First-principles data

GW (G₀W₀@HSE06) predicts that Ba2O(O2) (P4/mmm) has a calculated band-gap energy of 3.45 eV.

GGA-PBEsol predicts that RbAlMo2O8 (C2/m) has an enthalpy of formation of -2.14 eV atom⁻¹.

r²SCAN predicts that CsMnFe2Se4 (P2) has a maximum local magnetic moment of 4.01 μB, a saturation magnetic polarisation J_s of 0.00 T and an energy by which FM order is favored over the best competing order of -379 meV per magnetic atom.

r²SCAN predicts that Ba2DyBiO6 (Fm-3m) has an enthalpy of formation of -2.68 eV atom⁻¹.

r²SCAN gives La2Y4Se11 (Pm) a theoretical density of 5.87 g/cc, a ΔE vs. competing phases of 45 meV/atom and an energy of cohesion of 5.03 eV atom⁻¹.

GGA-PBE gives YCuZnP2 (P3m1) an enthalpy of formation of -0.80 eV atom⁻¹.

Measurements on MnF2 (P42/mnm) find a formation enthalpy of -189 kcal/mol (single crystal, 298 K). r2SCAN+U gives MnF2 (Aea2) an enthalpy of formation of -2.93 eV atom⁻¹.

r2SCAN0 gives Si2O3(SO4) (C2) an enthalpy of formation of -2.33 eV atom⁻¹.

r2SCANh gives Li3SbS4 (I-42m) an enthalpy of formation of -1.01 eV atom⁻¹.

r²SCAN gives LiBe6H13 (C2/c) an average volume per atom of 8.1 Å³/atom.

r2SCAN+rVV10 predicts that ZrTe (P-6m2) has an enthalpy of formation of -1.07 eV atom⁻¹.

Experiment gives CuInTe2 (I-42d) a volume of 29.33 Å³/atom (diffraction). HSE06+D3 predicts that CuInTe2 (I-42d) has an average volume per atom of 29.0 Å³/atom.

RPBE predicts that MnHf3N3 (P4/mmm) (compare: mixture) has a bandgap computed using the RPBE functional of 0.00 eV.

As measured, Cr2F5 (C2/c) has a volume of 12.85 Å³/atom (diffraction). GGA-PBE gives Cr2F5 (Cmmm) an average volume per atom of 15.2 Å³/atom.

HSE predicts that Bi2RuOsO8 (P-1) has an electronic band gap at the HSE06 level of 0.50 eV.

r2SCAN+U gives LiLaTi2O6 (Pmc21) a calculated band-gap energy of 3.00 eV.

r2SCAN+U predicts that MnFeCl4 (P-421m) has a largest altermagnetic splitting between spin-up and spin-down bands of 0.58 eV and a stabilization energy of the best altermagnetic state over the best non-altermagnetic state of 7.0 meV per magnetic atom.

GGA-PBE gives Tm2Ni8Be9 (R-3m) an enthalpy of formation of -0.34 eV atom⁻¹.

r²SCAN gives Ag3SbCl6 (C2/m) a magnetization M of 0.00 μB/atom.

r²SCAN predicts that SrAu2Sn2 (P4/nmm) has a theoretical density of 9.48 g/cc, a ΔE vs. competing phases of -31 meV/atom, an energy of cohesion of 3.62 eV atom⁻¹ and a Fermi-level density of states of 0.36 per eV per atom.

Measurements on Pb2SiO4 (C2) find a volume of 16.01 Å³/atom (diffraction). GGA-PBE predicts that Pb2SiO4 (P2_1) has an average volume per atom of 20.5 Å³/atom.

r²SCAN gives ZrPtPb (F-43m) an enthalpy of formation of -0.88 eV atom⁻¹.

r²SCAN gives Sr2NiRhO6 (Fm-3m) an average volume per atom of 11.9 Å³/atom.

As measured, TlBr (Pm-3m) has a volume of 31.52 Å³/atom (diffraction). vdW-DF-cx predicts that CsCl-type TlBr (Pm-3m) has an average volume per atom of 30.4 Å³/atom.